| Compound | Symmetry | System | Functional | Remark | Result | experiment |
|---|---|---|---|---|---|---|
| TiTlCsCl5Br | #44 | - | r2SCANh | - | calculated Eg^dir 2.901 eV | - |
| Mo5Zr | #65 | - | DFT (PBEsol) | - | lowest q = 0 optical phonon frequency ν_opt (minus sign if imaginary) 174.7 cm-1; electron-phonon coupling parameter 0.269; electronic MFP λe (T = 300 K) 14.89 nm | - |
| Al3In3P5As | #156 | - | PET-OMAD-S (machine-learned potential) | - | bulk modulus K 71 GPa | - |
| AlGa2Pt2 | #164 | - | r2SCAN meta-GGA | - | heat of formation -0.80 eV/atom | - |
| Al2In5As5P2 | #160 | - | PET-MAD-S 1.6 (machine-learned potential) | - | C44 26.43 GPa; Poisson's ratio (Voigt–Reuss–Hill average) 0.295; estimated Vickers hardness (empirical correlation) 4.454 GPa; polycrystalline longitudinal sound velocity 4.573 km s⁻¹; aggregate shear-wave velocity VS 2.465 km s⁻¹; θD from the mean sound velocity 276.5 K | - |
| SnZn | #187 | - | rMS-RPBEl | - | V/N 21.7 Å³ per atom | - |
| TaScO4 | #12 | - | DSH | - | calculated Eg^dir 7.301 eV | - |
| Pb4SSe2Te | #160 | - | r2SCAN+SOC | doubtful: it includes the strain energy of another functional's geometry | heat of formation -0.52 eV/atom | - |
| L10 MnPt | - | +2.25% biaxial (110) strain at constant perpendicular cell length | LDA (VWN) | - | D(E) averaged from about 0.4 eV below to about 0.4 eV above EF 0.592 states/eV per atom; maximum site-projected spin moment 3.668 μB | unstrained MnPt (P4/mmm): ordered moment = 4.3 μB (powder, for Mn, 295 K, neutron diffraction) |
| PdNiSn4 | P4/mmm | at 2 GPa | DFT-LDA | - | D(E) averaged from about 0.2 eV below to about 0.2 eV above EF 0.412 states/eV per atom | - |
| Cs2P2SO5 | #44 | under biaxial strain of -2% in the (001) plane | DFT-LDA | - | V/N 20.8 Å³ per atom | - |
| TlRb2I3 | #71 | under biaxial strain of +1.5% in the (001) plane | PET-OMat-S (machine-learned potential) | without LO-TO splitting | highest Γ-point phonon frequency 68 cm-1 | - |